compound; space group; functional; result; experiment
YScB4N6; Cm; mBJ; electron band mass 1.26 m_e; -
Ga2Al3P3As2; Cm; PBE; ΔE_f -0.50 eV/atom; -
rock-salt cesium hydride; Fm-3m; rev-vdW-DF2; volume 32.1 Å³ per atom; volume = 32.40 Å³/atom (diffraction)
Na2MnF6; P-3m1; PBE+U; volume 13.7 Å³ per atom; -